crystal & space group & case & lab value & method & calculated E$_g$^dir [eV] \\
\hline
In$_2$Li$_2$GeS$_6$ & #9 & on the r2SCAN structure & band gap 3.45 eV (powder) & LC-ωPBE & 8.08 \\
yellow-phase SnCsI$_3$ & - & on the r2SCAN+rVV10 structure & - & LC-ωPBE & 6.99 \\